DFT-PBE gives Cu_Zn in a sheet of Zn2MnMgCl8 (1 of 6 replaced) (remark: doubtful: the moment doesn't fit the electron count, so bands are partly filled on this k-mesh) a net spin moment of the cell of 15.43 μB and a largest spin moment on one atom of 4.290 μB.
LAK gives a (11-20) slab of trigonal AlGaP2 in P3m1 (d_slab = 3.9 Å) an electron affinity of 3.64 eV.
DFT-PBEsol gives hexagonal YSi2 a lattice constant a of 4.077 Å and a lattice constant c of 3.883 Å. As measured, it has a = 3.83, c = 4.14 Å (diffraction).
DFT-PBE predicts that a (11-20) slab of rhombohedral SnGe3 in R3m (d_slab = 8.5 Å, hydrogen termination) has a computed smallest direct gap of 0.721 eV.
DFT-PBEsol gives Al3GaSb3Bi in Pmm2 an energy of formation of -0.05 eV/atom.
PBE+D3(BJ) predicts that Se_i[0] in trigonal ZrSeTe in P3m1 (27 atoms per supercell) has a largest shift of a host atom of 0.454 Å.
DFT-PBE gives C_Si[0] (site 2 of 3) in trigonal HfSiC2 in P3m1 (relative to the pure elements, supercell of 36 atoms) a defect formation energy of 4.96 eV.
DFT-PBE predicts that tetragonal CdNi2O4 in I4_1/a has a density of states within about 0.4 eV of the Fermi level of 0.249 states/eV per atom, a spin polarisation near the Fermi level of 77.31 % and a largest spin moment on one atom of 0.758 μB.
DFT (LDA) predicts that a (11-20) slab of wurtzite InSb in P6_3mc (d_slab = 7.0 Å) has an ionization energy of 5.01 eV. In the lab, InSb (F-43m) shows an ionisation energy of 4.9 eV.
DFT-PBE predicts that a (11-20) slab of rhombohedral HgCdSTe in R3m (d_slab = 8.7 Å) (remark: doubtful: it includes the strain energy of another functional's geometry) has a surface energy of 0.09 J/m2.
PBE+D3(BJ) gives a (0001) slab of quartz (SiO2) in P3_221 (d_slab = 10.9 Å) (remark: doubtful: it includes the strain energy of another functional's geometry) a surface energy of 2.42 J/m2. In the lab, SiO2 (quartz, P3121) shows a mean surface energy of 0.78 J/m² (powder).
PET-MAD-S 1.6+D3(BJ) (machine-learned potential) gives a sheet of tetragonal SiV2MoO10 in P-4 (1L) a cleavage energy of 0.57 J/m2.
DFT-PBE gives N_O (next to 2 Si and 1 Zn) in monoclinic ZnSiO3 in C2/m (1 of 18 replaced) a substitution energy of 4.27 eV.
DFT-PBEsol gives Ga_Si (site 4 of 5) in monoclinic GeSi5N8 in Pm (20% Ga-doped) (remark: doubtful) a net spin moment of the cell of 0.218 μB and a largest spin moment on one atom of 0.075 μB.
DFT-PBEsol predicts that monoclinic NbTaScLuO8 in P2 has an energy of formation of -3.25 eV/atom.
DFT-PBEsol gives C_N (next to 3 Ga and 1 In) in trigonal Al2Ga3InN6 in P3m1 (1 of 18 replaced) a lattice constant a of 3.201 Å, a lattice constant c of 15.89 Å, a mean distance from the doped site to its 4 nearest neighbours of 2.005 Å and a change in volume per atom of 0.264 %.
DFT-PBEsol predicts that a (0 1 0) slab of diaspore (HAlO2) in Pnma (d_slab = 5.7 Å) has an ionization energy of 7.22 eV.
PET-MAD-S 1.6 (machine-learned potential) predicts that a (0 1 0) slab of monoclinic InScN2 in C2/m (d_slab = 6.5 Å) has a surface energy of 2.24 J/m2.
DFT-PBEsol gives a (0 0 1) slab of orthorhombic Al2GaAs3 in Immm (d_slab = 5.6 Å) a work function of 4.70 eV.
DFT-r2SCAN gives Sb_Se (next to 2 Mo and 1 W) in a sheet of MoWSe4 (1 of 24 replaced) a computed widest gap near the Fermi level of 1.523 eV and a computed gap between filled and empty levels of 0.000 eV.
DFT-PBE gives ScNbB2 in Pmn21 a density of states within about 0.4 eV of the Fermi level of 0.549 states/eV per atom.
DFT-r2SCAN predicts that a (11-20) slab of trigonal AlGaNAs in P3m1 (d_slab = 5.4 Å) has an ionization energy of 5.29 eV.
LAK gives a sheet of GeBiSbTe2Se2 (remark: doubtful: the cell and its end members may not have kept one structure) an energy of mixing from GeBiSbTe4 and GeBiSbSe4 as such sheets of 28.78 meV/atom.
MACE-MPA-0 (machine-learned potential) predicts that PdPtSi2 in Pmn21 has a lowest optical phonon at the zone centre (negative if imaginary) of 47.50 cm⁻¹.
DFT-PBEsol predicts that the (001) surface of rock-salt TaC in Fm-3m (6.7 Å film) has a surface energy of 1.82 J/m2. As measured, TaC (phase not stated) has a mean surface energy of 1.29 J/m² (1373 K).
DFT-r2SCAN predicts that V_N[0] (next to 3 Hf and 3 Nb) in hexagonal Nb4ZrHf3N8 in P-6m2 (relative to the pure elements, supercell of 32 atoms) (remark: doubtful) has a defect formation energy of 3.20 eV.
DFT (LDA) predicts that a (0001) film of Ag (approximately 14 Å thick, with Ni on the outermost Ag sites) (remark: doubtful) has a net moment of 0.20 μB/atom.
DFT-PBEsol gives the (11-20) surface of HfZrC2 in R-3m (6.6 Å film) (remark: doubtful) a density of states within about 0.2 eV of the Fermi level of 0.255 states/eV per atom.
PET-OMAD-S (machine-learned potential) gives a (1 1 0) slab of tetragonal Hf5CN4 in I4/m (d_slab = 15.3 Å) a surface energy of 2.16 J/m2.
SevenNet-0 (machine-learned potential) predicts that a (1 1 0) slab of B2 FeCo in Pm-3m (d_slab = 5.9 Å) has a surface energy of 2.10 J/m2.
DFT-r2SCAN predicts that a sheet of HfZrTaSe6 has a density of states within about 0.4 eV of the Fermi level of 0.319 states/eV per atom.
r2SCAN0 predicts that orthorhombic SnGe3Si2N8 in Imm2 has a computed widest gap near the Fermi level of 4.634 eV and a computed gap between filled and empty levels of 4.634 eV.